* calcite calcium carbonate [R-3c], +0.75% (10-10) biaxial strain: PET-MAD-S 1.6 (machine-learned potential) isotropic average of the lattice thermal conductivity tensor at 300 K 3.435 W/m-K, lattice thermal conductivity perpendicular to the c axis at 300 K 3.352 W/m-K, c-axis phonon thermal conductivity κ_ph at T = 300 K 3.602 W/m-K, direction-averaged lattice contribution to the thermal conductivity at 300 K with every element isotopically pure 3.455 W/m-K [measured: unstrained CaCO3 (calcite, R-3c): thermal conductivity = 4.5 W/(m K) (298 K, orientation average from single-crystal values), thermal conductivity = 4.6 W/(m K) (single crystal, in the basal plane, 273 K), thermal conductivity = 5.526 W/(m K) (along c)]
* 4H-zinc monosulfide [P6_3mc]: r2SCAN isotropic average of the lattice thermal conductivity tensor at 300 K 30.52 W/m-K, lattice thermal conductivity perpendicular to the c axis at 300 K 30.84 W/m-K, c-axis phonon thermal conductivity κ_ph at T = 300 K 29.86 W/m-K, direction-averaged lattice contribution to the thermal conductivity at 300 K with every element isotopically pure 33.70 W/m-K [measured: ZnS (F-43m): thermal conductivity = 27 W/(m K) (m-ZnS grade); ZnS (wurtzite, P63mc): thermal conductivity = 27 W/(m K) (in the basal plane); ZnS (zincblende, F-43m): thermal conductivity = 0.26 W/(cm K) (300 K)]
* HfO2 (hafnium(IV) oxide) [P4_2/nmc]: PBEsol isotropic average of the lattice thermal conductivity tensor at 300 K 4.596 W/m-K, lattice thermal conductivity perpendicular to the c axis at 300 K 4.940 W/m-K, c-axis phonon thermal conductivity κ_ph at T = 300 K 3.909 W/m-K, direction-averaged lattice contribution to the thermal conductivity at 300 K with every element isotopically pure 4.600 W/m-K [measured: HfO2 (monoclinic, P21/c): thermal conductivity = 1.14 W/(m K); HfO2 (phase not stated): thermal conductivity = 1.67 W/(m K) (311 K), thermal conductivity = 1.1 W/(m K) (298 K)]
* Zn3CdS4 [P-43m]: r2SCAN isotropic average of the lattice thermal conductivity tensor at 300 K 15.09 W/m-K, direction-averaged lattice contribution to the thermal conductivity at 300 K with every element isotopically pure 15.88 W/m-K
* zinc-blende ZnSe [F-43m]: PET-OMAD-S (machine-learned potential) isotropic average of the lattice thermal conductivity tensor at 300 K 18.46 W/m-K, direction-averaged lattice contribution to the thermal conductivity at 300 K with every element isotopically pure 19.38 W/m-K [measured: thermal conductivity = 0.19 W/(cm K) (298 K)]
* Li2CdZnP2 [R3m]: r2SCAN isotropic average of the lattice thermal conductivity tensor at 300 K 4.202 W/m-K, lattice thermal conductivity perpendicular to the c axis at 300 K 4.249 W/m-K, c-axis phonon thermal conductivity κ_ph at T = 300 K 4.110 W/m-K, direction-averaged lattice contribution to the thermal conductivity at 300 K with every element isotopically pure 4.316 W/m-K
* CdHgTe2 [P-4m2], superlattice with a 2 + 2 repeat: r2SCAN isotropic average of the lattice thermal conductivity tensor at 300 K 1.204 W/m-K, lattice thermal conductivity perpendicular to the c axis at 300 K 1.288 W/m-K, direction-averaged lattice contribution to the thermal conductivity at 300 K with every element isotopically pure 1.208 W/m-K
* In2AlAs3 [P3m1]: PET-OMAD-S (machine-learned potential) isotropic average of the lattice thermal conductivity tensor at 300 K 13.70 W/m-K, lattice thermal conductivity perpendicular to the c axis at 300 K 15.42 W/m-K, c-axis phonon thermal conductivity κ_ph at T = 300 K 10.25 W/m-K, direction-averaged lattice contribution to the thermal conductivity at 300 K with every element isotopically pure 13.71 W/m-K
* B3As2Sb [P3m1]: PET-OMat-S (machine-learned potential) isotropic average of the lattice thermal conductivity tensor at 300 K 276.9 W/m-K, lattice thermal conductivity perpendicular to the c axis at 300 K 334.1 W/m-K, c-axis phonon thermal conductivity κ_ph at T = 300 K 162.5 W/m-K, direction-averaged lattice contribution to the thermal conductivity at 300 K with every element isotopically pure 324.5 W/m-K
* ZrCoBi [F-43m]: PBEsol isotropic average of the lattice thermal conductivity tensor at 300 K 17.66 W/m-K, direction-averaged lattice contribution to the thermal conductivity at 300 K with every element isotopically pure 18.00 W/m-K [measured: thermal conductivity = 16.2 W/(m K) (polycrystal, 98.1% dense, 295 K, less the electrons' part, laser flash)]
* HfSnSe4 [P-3m1], 1 + 1 superlattice: rVV10 (remark: doubtful: two programs disagree under rVV10) isotropic average of the lattice thermal conductivity tensor at 300 K 4.954 W/m-K, c-axis phonon thermal conductivity κ_ph at T = 300 K 1.138 W/m-K, direction-averaged lattice contribution to the thermal conductivity at 300 K with every element isotopically pure 5.022 W/m-K
* zinc-blende magnesium selenide [F-43m]: PET-OMAD-S (machine-learned potential) isotropic average of the lattice thermal conductivity tensor at 300 K 11.63 W/m-K, direction-averaged lattice contribution to the thermal conductivity at 300 K with every element isotopically pure 12.18 W/m-K
* Be3ZnSe4 [P-43m]: r2SCAN (remark: doubtful: two programs disagree under PBEsol) isotropic average of the lattice thermal conductivity tensor at 300 K 28.90 W/m-K, direction-averaged lattice contribution to the thermal conductivity at 300 K with every element isotopically pure 33.24 W/m-K
* BaMg2O3 [Immm]: PET-OMAD-S (machine-learned potential) isotropic average of the lattice thermal conductivity tensor at 300 K 8.250 W/m-K, direction-averaged lattice contribution to the thermal conductivity at 300 K with every element isotopically pure 8.412 W/m-K
* MgGeN2 [R-3m], +1% uniaxial strain along [11-20]: PET-OMAD-S (machine-learned potential) isotropic average of the lattice thermal conductivity tensor at 300 K 18.75 W/m-K, lattice thermal conductivity perpendicular to the c axis at 300 K 20.54 W/m-K, c-axis phonon thermal conductivity κ_ph at T = 300 K 15.16 W/m-K, direction-averaged lattice contribution to the thermal conductivity at 300 K with every element isotopically pure 19.79 W/m-K
* Cd4SO3 [P-43m]: PET-OMat-S (machine-learned potential) isotropic average of the lattice thermal conductivity tensor at 300 K 6.659 W/m-K, direction-averaged lattice contribution to the thermal conductivity at 300 K with every element isotopically pure 6.801 W/m-K